Simulation summary

Calculations on Tl₂Ba₂O₃ (R3̄m, #166) with r²SCAN+rVV10 yield a mean surface energy of the equilibrium shape of 0.33 J/m², a share of the equilibrium shape on its main form of face of 46 %, a flatness of the equilibrium shape of 2.12, an elongation of the equilibrium shape of 1, a sphericity of the equilibrium shape of 0.79 and a formation energy of a 5 nm particle of -1.844 eV per atom. With r2SCAN, we obtain for MgZn7Ge4O16 (P2) a density of 5.89 g/cm³, an energy above competing phases of 0 meV/atom and a cohesive energy of 4.47 eV/atom. With r2SCAN, we obtain for Hf₄GeB₆ (P6̄m2, #187) a magnetic moment of 0.0 μB per atom. With r²SCAN+rVV10, we obtain for In₇GeCAs₇S₃₂ (P1, #1) (without spin polarization) a volume of 25 Å³ per atom. Calculations on Ba₂SrGe₂O₇ (I4/mmm, #139) with r2SCAN yield a bulk modulus of 125 GPa. Calculations on YBiAl₂O₆ (P2₁/m, #11) with HSE06 yield a calculated band gap of 4.7 eV. With G0W0 with the Wannier-Mott model (from r²SCAN), we obtain for chalcopyrite ZnGeP₂ (remark: estimated for the indirect exciton, with the direct one at 2.08 eV, and with the binding by the Wannier-Mott model) a calculated optical gap by G0W0 and the Bethe-Salpeter equation of 1.97 eV. As measured, ZnGeP2 (I-42d) has a band gap of 2.0 eV (single crystal, absorption edge and electroreflectance). Calculations on TmCuO2 (P63/mmc) with r2SCAN (remark: 4f moments left out) yield a magnetic moment of 0.0 μB per atom.